At the MS2 level, Se1 Te2 Zn3 [Imm2] shows a mean electron mass of 0.11 m_e.
According to HSE06 hybrid DFT, monoclinic HfO₂ (+3% [100]/[010] shear strain) has a theoretical smallest direct gap of 5.762 eV. When unstrained HfO2 (monoclinic, P21/c) is measured, the smallest direct gap is 5.61 eV (powder, 300 K, diffuse reflectance).
At the PET-OMat-S (machine-learned potential) level, Ag1 Cu2 Mg1 [P4/mmm] shows a shear modulus (Hill average) of 34.40 GPa, a Young's modulus (Hill average) of 91.87 GPa, an elastic constant C11 of 116.7 GPa, an elastic constant C12 of 79.29 GPa, an elastic constant C13 of 82.01 GPa and an elastic constant C33 of 115.9 GPa.
At the DFT (PBEsol) level, Pd2 V1 [Immm] (uniaxial strain ∥ [001]: -2.4%, transverse dimensions constant) (remark: without LO-TO splitting) shows a top optical phonon of 245 cm-1.